PBEsol gives cubic AuSnSb (space group P213) a volume per atom of 24.3 Å^3/atom.
LDA predicts that RbBrCl2 (space group R-3m) (-1% biaxial strain in the (0001) plane) has a volume per atom of 26.7 Å^3/atom.
r²SCAN predicts that Ag2ZnSnS4 (space group Ama2) has a volume per atom of 23.0 Å^3/atom.
PBEsol predicts that rhombohedral HgPb3S3Se (space group R3m) has a volume per atom of 24.9 Å^3/atom.
SG4 predicts that hexagonal Hf3Sc3CoSb2 (space group P-62m) has a volume per atom of 20.6 Å^3/atom.
LAK predicts that hexagonal close-packed Ru (-1.5% uniaxial strain parallel to [11-20]) has a volume per atom of 13.9 Å^3/atom. When unstrained Ru (P63/mmc) is measured, the volume is 13.57 Å³/atom (diffraction).
PBEsol gives FeCoAl (space group P3m1) a volume per atom of 11.1 Å^3/atom.
HSE06 gives Yb4Sb2O (space group I4/mmm) a volume per atom of 24.7 Å^3/atom.
PET-MAD-S 1.6 (machine-learned potential) gives α-Li6UO6 a volume per atom of 11.5 Å^3/atom. Experiment gives Li6UO6 (R-3m) a volume of 11.35 Å³/atom (diffraction).
r²SCAN predicts that tetragonal MnGaSn (space group I4/mmm) (magnetic moments reversed on every other (001) plane) has a volume per atom of 18.9 Å^3/atom.
HSE06 predicts that monoclinic InGaTa2O8 (space group Cm) has a volume per atom of 13.4 Å^3/atom.
BEEF-vdW predicts that cubic LaLi5 (space group F-43m) has a volume per atom of 22.6 Å^3/atom.